Simulation summary

Crystal, Symmetry, Case, expt., Functional, Result
Cu4 Ni1 S7 Si2, "C2, no. 5", -, -, DFT (PBE), magnetic moment per atom 0.00 μB per atom
Sr4Fe3SnO12, Im-3, -, -, DFT (PBE), ΔH_f -1.99 eV atom⁻¹
Ag2AuIn4Sn2, P-3m1, -, -, DFT (r2SCAN), incompressibility 62 GPa
Ge1 Mg2 Ni4 O8, "I4/mmm, no. 139", -, -, DFT (PBEsol), "largest local moment 1.30 Bohr magnetons; saturation magnetization 0.00 T; lowest energy among non-FM spin configurations, referenced to FM -285 meV per magnetic atom"
Be1 Li1 N1, "I-4m2, no. 119", -, -, DFT (r2SCAN), volumetric mass density 2.07 g/cm³; ΔE vs. competing phases 484 meV atom⁻¹; E_coh per atom 3.90 eV atom⁻¹
dithulium trisulfide, "R-3, no. 148", -, Tm2S3 (R-3c): volume = 24.11 Å³/atom (diffraction), DFT (r2SCAN), volume per atom 25.1 Å3/atom
Gd2Ni, Pnma, -, -, DFT (PBE), volume per atom 24.1 Å3/atom
Co3 Cr2 Li4 O10, "R-3m, no. 166", -, -, DFT (r2SCAN), volume per atom 8.6 Å3/atom
Rb2GaH3, P-3m1, -, -, HSEsol, calculated lowest direct bandgap 1.46 eV; volumetric mass density 3.03 g/cm³; ΔE vs. competing phases 52 meV atom⁻¹
Cu1 Li5 O3, "Cmme, no. 67", -, -, DFT (r2SCAN), magnetic moment per atom 0.00 μB per atom
Br1 Cl2 Cu1 Rb1, "I4/mcm, no. 140", -, -, r²SCAN+rVV10, volume per atom 25.2 Å3/atom
Mn4As2Te, R-3m, -, -, r²SCAN+rVV10, magnetic moment per atom 0.00 μB per atom
lithium lanthanum orthosilicate, "I-4, no. 82", -, -, hybrid DFT (HSE06), calculated lowest direct bandgap 6.83 eV
Cs1 H2 P1, "P21/m, no. 11", -, -, DFT (r2SCAN), volumetric mass density 2.58 g/cm³; ΔE vs. competing phases 7 meV atom⁻¹; E_coh per atom 2.56 eV atom⁻¹
Co1 Li1 Ni6 O8, "Fm-3m, no. 225", -, -, r²SCAN+U, magnetic moment per atom 0.00 μB per atom
F3 Hf2 K1 O3, "P-6, no. 174", -, -, hybrid DFT (HSE06), calculated VBM–CBM gap 5.19 eV
Ir1 Os1 Si1 Y1, "F-43m, no. 216", -, -, r²SCAN+rVV10, magnetic moment per atom 0.00 μB per atom
UBC, Cmcm, -, -, DFT (r2SCAN), ΔH_f -0.52 eV atom⁻¹
C49 hafnium disilicide, -, -, "band gap = 0 eV (metallic, no gap)", DFT (PBE), calculated VBM–CBM gap 0.00 eV
TlCdO2Cl, P-3m1, -, -, rev-vdW-DF2, magnetic moment per atom 0.00 μB per atom
Br1 Cl2 I1 Zr2, "P-1, no. 2", -, -, r²SCAN+rVV10, volumetric mass density 4.96 g/cm³; ΔE vs. competing phases 60 meV atom⁻¹; E_coh per atom 4.52 eV atom⁻¹
silver metatitanate, "Imm2, no. 44", -, -, r²SCAN+rVV10, ΔH_f -1.67 eV atom⁻¹
ZnBeS2, I-42d, "gap: HSE06, wavelength: 589, thickness: 500", -, r²SCAN with independent particles and HSE06's gap, electronic contribution to the relative permittivity at the independent-particle level 5.15
manganous sulfate, "I41/amd, no. 141", -, MnSO4 (Cmcm): formation enthalpy = -1047 kJ/mol (298 K), DFT (PBE), ΔH_f -1.33 eV atom⁻¹